PBEsol predicts that Ge$_2$SiN$_4$ (R3m) has a computed max. energy gap near E$_F$ of 1.904 eV and a computed E$_{gap}$ (HOMO-LUMO) of 1.904 eV.
PBE predicts that the neutral point defect F$_{i}$ in rutile SnO$_2$ (simulation box of 24 atoms) (remark: doubtful) has a computed max. energy gap near E$_F$ of 0.569 eV and a computed E$_{gap}$ (HOMO-LUMO) of 0.569 eV. Measurements on undoped SnO2 (P42/mnm) find a band gap of 3.5 eV (approximate).
PBE gives the point defect As$_{O}$ (site 2 of 3) in orthorhombic tridymite (SiO$_2$) (C222$_1$) (12.5% As doping) a computed max. energy gap near E$_F$ of 2.250 eV and a computed E$_{gap}$ (HOMO-LUMO) of 0.933 eV. As measured, undoped SiO2 (P3221) has an optical gap of 9.65 eV (low-loss EELS onset).
PBEsol gives As substituting for S (next to 1 Cd and 3 Mg) in MgCdS2 (R3m) (1 in 14) a computed max. energy gap near E$_F$ of 1.218 eV and a computed E$_{gap}$ (HOMO-LUMO) of 0.156 eV.
PBEsol gives the point defect In$_{Zn}$ in calcite-type ZnCO$_3$ (site fraction 1/8) a computed max. energy gap near E$_F$ of 2.655 eV and a computed E$_{gap}$ (HOMO-LUMO) of 0.000 eV.
PBEsol gives the point defect Mg$_{Co}$ (4-fold site) in Co$_3$O$_4$ (Fd$\bar{3}$m) (site fraction 1/12) a computed max. energy gap near E$_F$ of 0.237 eV and a computed E$_{gap}$ (HOMO-LUMO) of 0.237 eV.
LDA gives the point defect Te$_{I}$ (next to 6 Na) in KNa$_3$I$_4$ (Pm$\bar{3}$m) (site fraction 1/16) a computed max. energy gap near E$_F$ of 2.872 eV and a computed E$_{gap}$ (HOMO-LUMO) of 0.000 eV.
HSE06 gives Ta substituting for Cr in Rb3Cr2Cl9 (P63/mmc) (1 in 4) a computed max. energy gap near E$_F$ of 2.846 eV, a computed E$_{gap}$ (HOMO-LUMO) of 0.576 eV, a total spin moment m$_s$ of the cell of 11 μB and a highest spin moment of any atom of 3.271 μB.
HSE06 gives a neutral P-on-Ga antisite (site 2 of 3) in Ga6P3Sb2As (P1) (48-atom cell) a computed max. energy gap near E$_F$ of 0.878 eV and a computed E$_{gap}$ (HOMO-LUMO) of 0.878 eV.
revPBE gives the point defect Sb$_{Te}$ in K$_2$MnTe$_2$ (Ibam) (12.5% Sb doping) a computed max. energy gap near E$_F$ of 0.577 eV and a computed E$_{gap}$ (HOMO-LUMO) of 0.000 eV.
RPBE gives Ge3Si3N8 (P-6) a computed max. energy gap near E$_F$ of 3.343 eV and a computed E$_{gap}$ (HOMO-LUMO) of 3.343 eV.
PBEsol predicts that normal spinel Mg$_2$TiO$_4$ has a computed max. energy gap near E$_F$ of 4.549 eV and a computed E$_{gap}$ (HOMO-LUMO) of 4.549 eV.
HSE06@PBE predicts that a neutral Te-on-S antisite in Mg3Cd3S3Te2Se (P31m) (36-atom cell) has a computed max. energy gap near E$_F$ of 1.957 eV and a computed E$_{gap}$ (HOMO-LUMO) of 1.957 eV.
HSE06 predicts that the point defect C$_{N}$ (next to 2 Ga and 2 Sc) in ScGa$_3$Al$_2$N$_6$ (Cm) (8.33% C doping) (remark: doubtful) has a computed max. energy gap near E$_F$ of 1.795 eV.
HSE06@PBE predicts that the neutral point defect V$_{Te}$ in hexagonal MoTe$_2$ (simulation box of 24 atoms) has a computed max. energy gap near E$_F$ of 0.560 eV and a computed E$_{gap}$ (HOMO-LUMO) of 0.560 eV. In experiments on undoped MoTe2 (2H, P63/mmc), the band gap is 1.0 eV.
MS2 gives ZrSnGeSiO$_8$ (Pm) a computed max. energy gap near E$_F$ of 2.210 eV and a computed E$_{gap}$ (HOMO-LUMO) of 2.210 eV.
HSEsol gives a neutral Cl vacancy in a sheet of CdCl2 (under +0.8% of biaxial strain in its plane, 36-atom cell) a computed max. energy gap near E$_F$ of 3.307 eV, a computed E$_{gap}$ (HOMO-LUMO) of 1.085 eV, a total spin moment m$_s$ of the cell of 1 μB and a highest spin moment of any atom of 0.071 μB.
HSE06 predicts that In$_4$TeSe$_2$S (P3m1) has a computed max. energy gap near E$_F$ of 1.047 eV and a computed E$_{gap}$ (HOMO-LUMO) of 1.047 eV.
PBEsol predicts that YScAlN3 (P3m1) has a computed max. energy gap near E$_F$ of 0.292 eV and a computed E$_{gap}$ (HOMO-LUMO) of 0.292 eV.
r2SCAN gives Bi$_2$Al$_4$O$_9$ (Pbam) a computed max. energy gap near E$_F$ of 3.269 eV and a computed E$_{gap}$ (HOMO-LUMO) of 3.269 eV.
HSEsol predicts that the neutral point defect V$_{S}$ in MoSSe (P$\bar{6}$m2) (simulation box of 24 atoms) has a computed max. energy gap near E$_F$ of 0.442 eV and a computed E$_{gap}$ (HOMO-LUMO) of 0.442 eV. Experiment gives MoSSe (P3m1) an optical gap of 1.78 eV (film, 1 layer, 0 K, photoluminescence of the neutral exciton).
PBE gives the neutral point defect V$_{Al}$ (6-fold site) in Sc$_2$InAl$_2$N$_5$ (Cm) (simulation box of 30 atoms) a computed max. energy gap near E$_F$ of 1.945 eV and a computed E$_{gap}$ (HOMO-LUMO) of 0.000 eV.
PBEsol0 predicts that the point defect Zr$_{Y}$ in Y$_2$ZnSe$_4$ spinel (25% Zr doping) (remark: doubtful: the moment doesn't fit the electron count, so bands are partly filled on this k-mesh) has a computed max. energy gap near E$_F$ of 0.507 eV, a computed E$_{gap}$ (HOMO-LUMO) of 0.000 eV, a total spin moment m$_s$ of the cell of 0.750 μB and a highest spin moment of any atom of 0.342 μB.
WC predicts that WO3 (P4/nmm) has a computed max. energy gap near E$_F$ of 0.420 eV and a computed E$_{gap}$ (HOMO-LUMO) of 0.420 eV. Experimentally, WO3 (P21/c) has a band gap of 2.72 eV.
PBE predicts that As substituting for Te (site 2 of 3) in WMoSeTe3 (P3m1) (1 in 12) has a computed max. energy gap near E$_F$ of 0.362 eV and a computed E$_{gap}$ (HOMO-LUMO) of 0.000 eV.
HSE06 gives InGa$_3$Se$_4$ (P2$_1$/m) a computed max. energy gap near E$_F$ of 1.468 eV and a computed E$_{gap}$ (HOMO-LUMO) of 1.468 eV.
HSE06@PBE predicts that the neutral point defect Si$_{Ge}$ (site 2 of 2) in Sn$_2$Ge$_3$SiN$_8$ (C2) (simulation box of 28 atoms) has a computed max. energy gap near E$_F$ of 2.378 eV and a computed E$_{gap}$ (HOMO-LUMO) of 2.378 eV.
mBJ predicts that a neutral Si-on-Sn antisite in SnSi3 (P-4m2) (32-atom cell) has a computed max. energy gap near E$_F$ of 0.852 eV and a computed E$_{gap}$ (HOMO-LUMO) of 0.852 eV.
PBEsol0 gives the neutral point defect V$_{O}$ (site 1 of 6) in SnSiO$_4$ (P2) (simulation box of 36 atoms) a computed max. energy gap near E$_F$ of 4.286 eV and a computed E$_{gap}$ (HOMO-LUMO) of 4.286 eV.
PBE gives BaMgF$_2$Cl$_2$ (Cm) a computed max. energy gap near E$_F$ of 5.263 eV and a computed E$_{gap}$ (HOMO-LUMO) of 5.263 eV.
r2SCAN gives BaTiO3 (Amm2) a computed max. energy gap near E$_F$ of 2.583 eV and a computed E$_{gap}$ (HOMO-LUMO) of 2.583 eV. Experiment gives BaTiO3 (perovskite, P4mm) a band gap of 3.3 eV (approximate).
LAK predicts that the point defect Ta$_{Ti}$ (site 3 of 4) in TiSiC$_2$ (P3m1) (site fraction 1/12) (remark: doubtful: the moment doesn't fit the electron count, so bands are partly filled on this k-mesh) has a computed max. energy gap near E$_F$ of 0.767 eV and a computed E$_{gap}$ (HOMO-LUMO) of 0.000 eV.